NaSr2Sb in #225 by r2SCAN+rVV10 => net spin moment 0.00 μB/atom
LiBi(CO3)2 in #5 by DFT-HSE06 => theoretical energy gap 5.58 eV
Cs2ThUTe6 in #225 by r2SCAN+rVV10 (remark: the magnetic order is undecided) => net spin moment 0.08 μB/atom
Li6NBr3 in Fm-3m by DFT-r2SCAN => E_f -1.18 eV atom⁻¹
LiNi2TeO6 in #7 by DFT-r2SCAN (remark: the magnetic order is undecided) => net spin moment 0.00 μB/atom
La2MgFeO6 in #14 by r2SCAN+U => maximum local magnetic moment 3.32 μ_B, J_s 0.00 T, energy change from FM to the most stable non-FM ordering -3 meV per magnetic atom
Hf2SiO6 in I-42m by PBE0 => theoretical energy gap 5.54 eV
RaSrZrO4 in #12 by DFT-r2SCAN => mean atomic volume 16.7 Å^3/atom
ScMgAl4 in #216 by DFT-r2SCAN => E_f -0.24 eV atom⁻¹
Zr2NiAl3 in #194 by DFT-r2SCAN => net spin moment 0.28 μB/atom
Cs2NbSbO6 in C2/m by DFT-r2SCAN => E_f -2.22 eV atom⁻¹
Ti3VC4 in #221 by DFT-r2SCAN => mean atomic volume 9.8 Å^3/atom
SrGe2Cl4 in P-3m1 by HSEsol => theoretical energy gap 0.59 eV
SrHfN2 in #129 by DFT-PBE => mean atomic volume 16.9 Å^3/atom
LiSnF3 in #160 by DFT-r2SCAN => mean atomic volume 13.4 Å^3/atom
SrAgPb in P63/mmc by DFT-r2SCAN => net spin moment 0.00 μB/atom
Li2NbSe2Br in #194 by HSE06+D3 => theoretical energy gap 1.55 eV
antifluorite Na2Se in Fm-3m, element: Na by r2SCAN+rVV10 => binding energy of the most weakly bound Na atom 3.33 eV, deintercalation potential of the least strongly bound Na atom 3.33 V, volume occupied by the most loosely bound sodium atom 0.8 Å3, change in net cell magnetisation due to a single neutral Na vacancy 1 μ_B
NaReN2 in #166 by DFT-r2SCAN => ρ 9.15 g/cm³, decomposition energy ΔE_d (compound minus competing phases) 307 meV per atom, cohesive energy E_c 4.73 eV atom⁻¹, DOS at E_F 0.40 per eV per atom
MgSn2F6 in #58 by DFT-r2SCAN => net spin moment 0.00 μB/atom
Th3Rh3Bi4 in I-43d by DFT-PBE => ρ 12.13 g/cm³, decomposition energy ΔE_d (compound minus competing phases) 42 meV per atom, cohesive energy E_c 5.34 eV atom⁻¹, DOS at E_F 1.02 per eV per atom
YReB4 in #65 by DFT-PBE => theoretical energy gap 0.00 eV
manganese(II) selenide in #215 by DFT-r2SCAN => maximum local magnetic moment 4.26 μ_B, J_s 0.56 T
LiErS2 in #166 by rev-vdW-DF2 => ρ 5.01 g/cm³
KNaTiO3 in C2/c by r2SCAN+rVV10 => B_0 71 GPa
Li2BaSi in #59 by DFT-PBE => mean atomic volume 24.7 Å^3/atom; vs experiment: volume 25.00 Å³/atom (diffraction)
CaMgCu2As2 in #129 by DFT-r2SCAN => electron band mass 0.80 m0
potassium perrhenate in #63 by DFT-r2SCAN => E_f -2.01 eV atom⁻¹; vs experiment: KReO4 (I41/a): formation enthalpy -1104 kJ/mol (298 K)
CsHg2F6 in #123 by DFT-r2SCAN => mean atomic volume 19.5 Å^3/atom
potassium tetrabromomercurate in #11 by r2SCAN+rVV10 => net spin moment 0.00 μB/atom
PdClF in #80 by r2SCAN+rVV10 => E_f -1.02 eV atom⁻¹
HT-Li3InBr6 by HSEsol => theoretical E_g^dir 3.66 eV, ρ 4.08 g/cm³, decomposition energy ΔE_d (compound minus competing phases) 26 meV per atom